SC16 aluminum arsenide | MACE-MPA-0 (machine-learned potential) | HV (empirical estimate) 5.217 GPa | longitudinal wave speed cL in a polycrystal 5.289 km/s | speed of sound (shear waves, polycrystal) 2.985 km/s | Debye temperature ΘD from the average sound velocity 353.7 K; vs lab value: AlAs (F-43m): longitudinal speed of sound 5.7 km/s (approximate, derived from GaAs/AlAs superlattice line frequencies with elastic model, along growth axis, Raman folded acoustic phonons); AlAs (cubic, F-43m): Debye temperature 417 K (300 K); AlAs (sphalerite, F-43m): microindentation hardness 5 GPa (50 g load)
ZB gallium(III) arsenide | GFN1-xTB (tight binding) | HV (empirical estimate) 4.457 GPa | longitudinal wave speed cL in a polycrystal 4.371 km/s | speed of sound (shear waves, polycrystal) 2.433 km/s | Debye temperature ΘD from the average sound velocity 279.3 K; vs lab value: Knoop hardness 750 kgf/mm² (50 g load), longitudinal speed of sound 5.2 km/s (cubic), transverse speed of sound 3.35 km/s (single crystal, 300 K, piezoelectrically active shear mode), Debye temperature 360 K (zinc blende, calorimetric)
diamond-cubic germanium (Fd-3m) | PW91 | HV (empirical estimate) 6.579 GPa | longitudinal wave speed cL in a polycrystal 4.839 km/s | speed of sound (shear waves, polycrystal) 2.940 km/s | Debye temperature ΘD from the average sound velocity 335.6 K; vs lab value: Knoop hardness 780 kgf/mm², or 7.65 GPa (diamond, 300 K), longitudinal speed of sound 5400 m/s, transverse speed of sound 3.2 km/s (cubic), Debye temperature 374 K (compiled low-temperature limit)
indium(III) arsenide (Pa-3) | r2SCAN+rVV10 | HV (empirical estimate) 4.714 GPa | longitudinal wave speed cL in a polycrystal 4.061 km/s | speed of sound (shear waves, polycrystal) 2.260 km/s | Debye temperature ΘD from the average sound velocity 253.7 K; vs lab value: InAs (F-43m): longitudinal speed of sound 4.28 km/s, transverse speed of sound 2.35 km/s; InAs (sphalerite, F-43m): Knoop hardness 384 kgf/mm²; InAs (zincblende, F-43m): Debye temperature 251 K (0 K, from elastic constants)